DFT results

Compound	Symmetry	Case	Theory	Remark	Volume [Å³ per atom]	experimental value
Zr₆FeCd₅	Immm	-	SevenNet-l3i5 (machine-learned potential)	-	21.3	-
InAl2GaP3As	Pm	-	r2SCAN	-	22.2	-
Ti₃TaCo₄Al₄	Pmm2	-0.5% biaxial strain in the (001) plane	EAM (force field)	doubtful: it relaxed to a cell whose proportions differ from the given one's by over 8%	14.9	-
α-cristobalite GeO₂	P4₁2₁2	-0.8% uniaxial strain along [110]	r2SCAN	-	14.7	unstrained GeO2 (P42/mnm): volume = 9.22 Å³/atom (diffraction)
ZrS₂I₂	P1̄	-	HSE06+D3	-	31.8	-
BC8 Si	-	-	LDA	-	17.7	volume = 18.26 Å³/atom (diffraction)
TaW₃	Immm	+3% biaxial strain in the (100) plane	PBEsol	-	16.7	-
TiSnTaS₆	R3	-	HSE06+D3(BJ)	-	19.9	-
wurtz-stannite MgCu₂SiS₄	-	+0.5% biaxial strain in the (001) plane	SevenNet-l3i5 (machine-learned potential)	-	19.1	unstrained MgCu2SiS4 (Pmn21): volume = 18.83 Å³/atom (293 K, diffraction)
PtCoNi₂Si₈	R3̄m	at 6 GPa	BEEF-vdW	-	13.5	-
Ag2In2GaSn3	C222	+1% biaxial strain in the (100) plane	HSEsol	doubtful: it relaxed to a cell whose proportions differ from the given one's by over 8%	22.7	-
AgAlSe₂	P4₂/m	-	SevenNet-0 (machine-learned potential)	-	33.9	AgAlSe2 (I-42d): volume = 23.83 Å³/atom (diffraction)